DFT results

rev-vdW-DF2 predicts that Au1 Bi3 Ni1 in #11 has a DOS within ~0.2 eV of EF of 0.456 states/eV per atom.
DFT-LDA predicts that Ba1 Mn1 Sn1 in #129 (remark: doubtful: it includes the strain energy of another functional's geometry) has a ΔEf of -0.1 eV per atom.
r2SCAN+D3(BJ) gives 3R-moly disulfide in #160 (uniaxial strain ε = +3% along [11-20]) a min. optical phonon freq. at Γ (imag. as negative) of 283.7 1/cm.
GGA-PBEsol predicts that Zn8Se5Te3 in P3m1 has an average electron effective mass of 0.09 m0.
PET-OMat-S (machine-learned potential) gives As1 In5 N2 P2 in #160 (remark: without LO-TO splitting) a highest phonon wavenumber at q = 0 (without LO–TO splitting) of 490 1/cm.
TM predicts that Al1 Lu1 Mg1 O4 in #74 (uniaxial strain ε = +2% along [010]) has a calculated VBM–CBM gap of 2.9 eV.
r2SCAN meta-GGA gives delafossite silver aluminium oxide in #166 (under 6 GPa) (remark: without LO-TO splitting) a highest phonon wavenumber at q = 0 (without LO–TO splitting) of 741 1/cm. Measurements on AgAlO2 (3-layer polytype, R-3m) at ambient pressure find a highest zone-centre phonon of 711 cm⁻¹ (powder, Raman).
GGA-PBEsol gives In2 Ti1 Zn1 in #123 (at the lattice parameters of ScZnIn₂) an ab-plane electron-phonon resistivity at 300 K of 15.10 micro-ohm cm, a phonon-limited electrical resistivity ρc at 300 K of 14.57 micro-ohm cm, an e-ph coupling constant of 0.217 and a conduction-electron mean free path at 300 K of 12.14 nm.